Calculated properties

SnS₂ (tin disulfide) [Fd3̄m] / MS2 / calculated widest gap in the density of states around EF: 1.644 eV / calculated energy separation between the highest filled and lowest empty states: 1.644 eV; vs experiment: SnS2 (P-3m1): band gap 2.1 eV (n-type)
B₃N₂P [C222], neutral P-site vacancy, 72-atom supercell / DFT (PBEsol) / calculated widest gap in the density of states around EF: 1.109 eV / calculated energy separation between the highest filled and lowest empty states: 0.070 eV
CsLiMgS₂ [C2/m], neutral S-site vacancy (5-fold site), 30-atom supercell / HSE06 hybrid DFT / calculated widest gap in the density of states around EF: 2.073 eV / calculated energy separation between the highest filled and lowest empty states: 2.052 eV
Mo₃Te₄ [R3̄] / HSE06 hybrid DFT / calculated widest gap in the density of states around EF: 0.952 eV / calculated energy separation between the highest filled and lowest empty states: 0.049 eV; vs experiment: band gap 0 eV (hR15, a metal, no gap)
KCuS [P6₃/mmc], Ag at the K position, 1 out of 8 / DD-RSH-CAM / calculated widest gap in the density of states around EF: 1.726 eV / calculated energy separation between the highest filled and lowest empty states: 1.726 eV
ScAg₂GaS₄ [I4̄], Hg at the Ga position, 1 out of 5 / r2SCAN meta-GGA / calculated widest gap in the density of states around EF: 2.070 eV / calculated energy separation between the highest filled and lowest empty states: 0.000 eV
Sc₂In₂GaN₅ [R3m] / vdW-DF3-opt2 / calculated widest gap in the density of states around EF: 0.933 eV / calculated energy separation between the highest filled and lowest empty states: 0.933 eV
CsRbTeSe [P3m1], Sb at the Te position, 1 out of 9 / HSE06 hybrid DFT (remark: doubtful: the k-points may have missed a band edge, or a crossing of bands) / calculated widest gap in the density of states around EF: 0.907 eV / calculated energy separation between the highest filled and lowest empty states: 0.907 eV
Sc₂TiVO₆ [R3], neutral Sc-site vacancy (site 2 of 2), 40-atom supercell / r2SCAN meta-GGA (remark: not the ground state) / calculated widest gap in the density of states around EF: 0.348 eV / calculated energy separation between the highest filled and lowest empty states: 0.000 eV
BaVS₂O₈ [R3̄], Cr at the vanadium position, 1 out of 4 / HSE06 hybrid DFT (remark: doubtful) / calculated widest gap in the density of states around EF: 3.562 eV
BaMnS₂O₈ [P321] / HISS / calculated widest gap in the density of states around EF: 7.468 eV / calculated energy separation between the highest filled and lowest empty states: 7.468 eV / maximum spin magnetic moment on a single atom: 4.500 μB
NaLiY₂F₈ [Cmcm] / DD-PBE0 / calculated widest gap in the density of states around EF: 12.75 eV / calculated energy separation between the highest filled and lowest empty states: 12.75 eV
Y₃ScO₆ [R3̄] / DD-r2SCANH / calculated widest gap in the density of states around EF: 7.346 eV / calculated energy separation between the highest filled and lowest empty states: 7.346 eV
Cu2HgSiS4 [Pmn21], Pd substituting for Hg, 1 in 4 / r2SCAN+rVV10 / calculated widest gap in the density of states around EF: 0.742 eV / calculated energy separation between the highest filled and lowest empty states: 0.000 eV
Cu2CdSiS4 [Pmn21], Sn substituting for Cu, 1 in 8 / DFT (PBEsol) / calculated widest gap in the density of states around EF: 1.111 eV / calculated energy separation between the highest filled and lowest empty states: 0.000 eV; vs experiment: undoped Cu2CdSiS4 (orthorhombic, Pmn21): band gap 2.45 eV
ScGa₃Al₂N₆ [P4̄m2], neutral Ga on the Al site, 48-atom supercell / GW (G0W0@r2SCAN) / calculated widest gap in the density of states around EF: 3.732 eV / calculated energy separation between the highest filled and lowest empty states: 3.732 eV
MgAg2GeS4 [Pmn21], Sn substituting for Ge, 1 in 4 / r2SCAN0 / calculated widest gap in the density of states around EF: 3.150 eV / calculated energy separation between the highest filled and lowest empty states: 3.150 eV
Ga7P5As2 [Imm2] / HSE06 hybrid DFT / calculated widest gap in the density of states around EF: 2.018 eV / calculated energy separation between the highest filled and lowest empty states: 2.018 eV
CdHgSSe [Pm] / HSE06 hybrid DFT / calculated widest gap in the density of states around EF: 0.800 eV / calculated energy separation between the highest filled and lowest empty states: 0.800 eV
In3Al3As4Sb2 [Cm], neutral Sb-on-In antisite (next to 3 As and 1 Sb), 36-atom cell / M08-HX / calculated widest gap in the density of states around EF: 2.511 eV / calculated energy separation between the highest filled and lowest empty states: 2.511 eV
CsLi₂YBr₆ [P1], neutral Br-site vacancy (site 4 of 6), 30-atom supercell / DD-r2SCANH / calculated widest gap in the density of states around EF: 4.503 eV / calculated energy separation between the highest filled and lowest empty states: 2.823 eV / total magnetic moment per cell: 1 μB / maximum spin magnetic moment on a single atom: 0.306 μB
Ba2ZrTiO6 [Fm-3m] / DD-r2SCANH / calculated widest gap in the density of states around EF: 4.453 eV / calculated energy separation between the highest filled and lowest empty states: 4.453 eV; vs experiment: Ba2ZrTiO6 (alloy, Pm-3m): band gap 3.3 eV (diffuse reflectance)
ZnP₂O₄H₄ [Pmma], neutral Zn-site vacancy, 44-atom supercell / HSE03 / calculated widest gap in the density of states around EF: 4.946 eV / calculated energy separation between the highest filled and lowest empty states: 0.519 eV / total magnetic moment per cell: 2 μB / maximum spin magnetic moment on a single atom: 0.437 μB
Sr2Cu2SSeF2 [P4mm] / r2SCANh / calculated widest gap in the density of states around EF: 2.636 eV / calculated energy separation between the highest filled and lowest empty states: 2.636 eV